Calculated properties

* Ta₂Se [P4/nmm, #129]: vdW-DF3-opt2 net spin moment 0.00 μB/atom
* CaRhBi₂ [P4/nmm, #129], wavelength: 633, thickness: 10: PBEsol, for the best-conducting or the mean polarisation (remark: above a zero of ε1 at 3.99 eV that is too damped to count) first plasmon energy E_p (best-conducting or mean polarisation) 13.49 eV
* BaLaCuTe₃ [Pnma, #62]: r2SCAN E_f -1.54 eV per atom
* CaAuIn2 [Cmcm]: optB86b-vdW cell volume per atom 23.6 Å³/atom; vs experiment: volume 23.29 Å³/atom (diffraction)
* Y₆IrO₁₂ [R3̄, #148]: r2SCAN (remark: without scattering by spins) lattice thermal conductivity along the a axis at 300 K from the Boltzmann transport equation with r2SCAN 5.03 W/(m K), κ_ph(300 K) parallel to b from the Peierls–Boltzmann equation at the r²SCAN level 5.03 W/(m K), κ_ph ∥ c (300 K, BTE, r2SCAN) 6.35 W/(m K), isotopically pure average lattice thermal conductivity at 300 K (r2SCAN, BTE) 5.47 W/(m K), lattice thermal conductivity along the most conductive direction at 300 K (BTE, r2SCAN) 6.35 W/(m K)
* CaGdHg₂ [Fm3̄m, #225]: Meep, on r2SCAN contrast of the reticle's dense line/space pattern 94.6 %, mask's best-focus shift between two pitches 14.3 nm
* AuCu3-type YbSn₃ (110) surface: r2SCAN specific surface energy 0.64 J/m²
* Zr₂NbC₂ [C2/m, #12]: linear response in r2SCAN electron-phonon coupling parameter λ_el-ph 0.42